PBE+D3(BJ) predicts that WMoS2Se2 (#187) (+2% biaxial strain in the (0001) plane) has a V/N of 19 Å3/atom.
MACE-MPA-0 (machine-learned potential) gives K2HgSnBr6 (#123) a V/N of 38 Å3/atom.
rigid-ion Morse (force field) predicts that Sc2SnSiO7 (#8) (remark: doubtful: it relaxed to a cell whose proportions differ from the given one's by over 8%) has a V/N of 13 Å3/atom.
DFT-PBEsol predicts that α-ZrSi (#62) (-1.5% biaxial strain in the (001) plane) has a V/N of 17 Å3/atom. When unstrained ZrSi (Pnma) is measured, the volume is 17.41 Å³/atom (diffraction).
DFT-PBEsol gives SnSiO4 (P2) (+2.4% biaxial strain in the (010) plane) a V/N of 14 Å3/atom.
PET-OMat-S (machine-learned potential) predicts that MgCdSn2P4 (#82) (+2% biaxial strain in the (001) plane) has a V/N of 26 Å3/atom.
DFT (LDA) gives HfTiOs2As2 (#38) (-0.5% biaxial strain in the (100) plane) a V/N of 15 Å3/atom.
PET-OMAD-S (machine-learned potential) gives cubic ZnSe (-1.5% biaxial strain in the (110) plane) a V/N of 22 Å3/atom. Experiment gives unstrained ZnSe (F-43m) a volume of 22.55 Å³/atom (diffraction).